Simulation summary

In3Ga4SbAs6 (Cm) (+2% biaxial strain in the (001) plane) was studied in r2SCAN meta-GGA, where its computed E_gap equals 0.00 eV.
Within HSE06 hybrid DFT, monoclinic GaAlIn8P6Sb4 (C2, monoclinic) (shear strain of +1.5% between the [100] and [010] directions) is found to have a computed E_gap of 0.59 eV.
LiNiI4 (P2/m) was studied in PBEsol+DMFT, where its computed E_gap equals 0.00 eV.
rhombohedral Al2Bi2BaO7 (R32, rhombohedral) was studied in PBEsol+D3(BJ), where its computed E_gap equals 3.41 eV.
Within LAK, A15 IrMo3 is found to have a computed E_gap of 0.00 eV. In the lab, it shows a band gap of 0 eV (a metal, no gap).
alpha-MoGe2 was studied in HSE06 hybrid DFT, where its computed E_gap equals 0.00 eV. Experimentally, MoGe2 (phase not stated) has a band gap of 0 eV (metallic, no gap).
Within LAK, orthorhombic Ni3Ti (Pmmn, orthorhombic) (at 5 gigapascals) is found to have a computed E_gap of 0.00 eV.
Within DFT (PBEsol), GaV2C MAX phase (-2.4% biaxial strain parallel to (10-10)) is found to have a computed E_gap of 0.00 eV.
Within optB86b-vdW, orthorhombic Ti5Ru6W (Cmmm, orthorhombic) is found to have a computed E_gap of 0.00 eV.
Within PBE0, orthorhombic C3S2 (Cmce, orthorhombic) (shear strain of +4.5% between the [100] and [010] directions) is found to have a computed E_gap of 3.54 eV.
Within MGGAC, tetragonal BiCu2CeO2Se2 (P4mm, tetragonal) is found to have a computed E_gap of 0.00 eV.
cubic SnS2 (Fd-3m, cubic) was studied in DFT (PBEsol), where its computed E_gap equals 1.06 eV. In the lab, SnS2 (hexagonal, P-3m1) shows a band gap of 2.3 eV.
Within SOGGA, Hf11Ru (Immm) (on the lattice of Nb11Ru) is found to have a computed E_gap of 0.00 eV.
RuIn3 (P42/mnm) (-1.6% uniaxial strain along [100]) was studied in HSE06 hybrid DFT (remark: doubtful: the k-points may have missed a band edge, or a crossing of bands), where its computed E_gap equals 0.57 eV.
tetragonal Nb2ZrCaO8 (I-4m2, tetragonal) was studied in HSE06 hybrid DFT, where its computed E_gap equals 4.81 eV.
C12H8N2Te4 (P-1) (at 2 GPa) was studied in r2SCAN+D3(BJ), where its computed E_gap equals 0.00 eV.
Within LDA (VWN), rhombohedral Al3CoW2 (R-3m, rhombohedral) (+1.5% biaxial strain parallel to (0001)) is found to have a computed E_gap of 0.00 eV.
Within HSE06 hybrid DFT, IrZrTe4 (P2/m) is found to have a computed E_gap of 0.00 eV.
orthorhombic Ga2PbSe2Te2 (Cccm, orthorhombic) was studied in HSE06 hybrid DFT, where its computed E_gap equals 1.82 eV.
Na2TaNbO6 (R3) was studied in RS-DDH, where its computed E_gap equals 4.72 eV.
Within HSE06 hybrid DFT, Ta3Ni (Pm-3n) is found to have a computed E_gap of 0.00 eV.
orthorhombic PbGe2SSe2 (Imm2, orthorhombic) was studied in optB88-vdW, where its computed E_gap equals 0.37 eV.
monoclinic MoAs2 (C2/m, monoclinic) (+3.6% biaxial strain parallel to (001), zero out-of-plane strain) was studied in HSE06 hybrid DFT, where its computed E_gap equals 0.00 eV. Experiment gives unstrained MoAs2 (C2/m) a band gap of 0 eV (a metal, no gap).
Within HISS, cubic ZrMgF6 is found to have a computed E_gap of 10.41 eV.